First-principles data

Crystal; Space group; System; Functional; Theoretical bandgap [eV]; lab value
rock-salt scandium mononitride; Fm-3m, no. 225; -; r2SCAN; 0.33; band gap 0.9 eV
intermetallic Ti3NbIr2; Cmmm, no. 65; -; r2SCAN; 0.00; -
LiNbO3; Pnma; -; r2SCAN; 2.79; LiNbO3 (trigonal, R3c): band gap 4.2 eV (single crystal)
YAgSe2 (yttrium silver selenide); P212121, no. 19; -; HSE06; 2.09; -
ordered Cd0.5Zn0.5SnAs2; I-4, no. 82; -; HSE06; 0.45; -
BaInP; Pnma; -; r2SCAN+rVV10; 0.00; -
NbSe7F48; R-3, no. 148; -; HSE06+D3; 1.03; -
ordered Rh2W0.875Mo0.125O6; Fmmm, no. 69; -; HSE06; 1.06; -
TlSbTe2 (thallium antimony telluride); R-3m, no. 166; -; r2SCAN+rVV10; 0.20; -
PuPd7; Fm-3m; -; r2SCAN; 0.00; -
K16Na16GeO3(TeO3)15; P3, no. 143; -; HSE06; 4.74; -
AgTaF6 (silver hexafluorotantalate); Fm-3m, no. 225; -; HSE06; 5.41; -
LaBiO3; C2/c; -; HSE06; 4.23; -
intermetallic LiPt; P-6m2, no. 187; -; r2SCAN; 0.00; -
Ag3MgF6 (silver magnesium fluoride); P21/c, no. 14; -; HSE06; 2.08; -
ZnZr6N3 (zinc zirconium nitride); P21/m, no. 11; -; r2SCAN; 0.00; -
intermetallic La27RuIr17; P1, no. 1; -; r2SCAN; 0.00; -
TiS3 (titanium trisulfide); P21/m, no. 11; -; HSE06; 1.08; band gap 1.07 eV (optical absorption)
ZnMoB4C16N16; P-3m1, no. 164; -; HSE06; 0.79; -
Be7Cd8ZnSi16As32; I-4; -; r2SCANh; 1.92; -
HfSnS3; Pnma; start: r²SCAN; GW (G0W0@r2SCAN); 1.69; -
ScInS3 (scandium indium sulfide); Cmc21, no. 36; -; DD-r2SCANH with spin-orbit coupling; 3.03; -
Hf7SiO16; P1, no. 1; -; HSE06; 6.11; -
ilmenite magnesium metastannate; -; start: r²SCAN; GW (G0W0@r2SCAN); 5.38; MgSnO3 (phase not stated): optical gap 3.38 eV (film, direct allowed, spray-deposited from 1:1 Mg:Sn solution, annealed at 500 C, Tauc plot)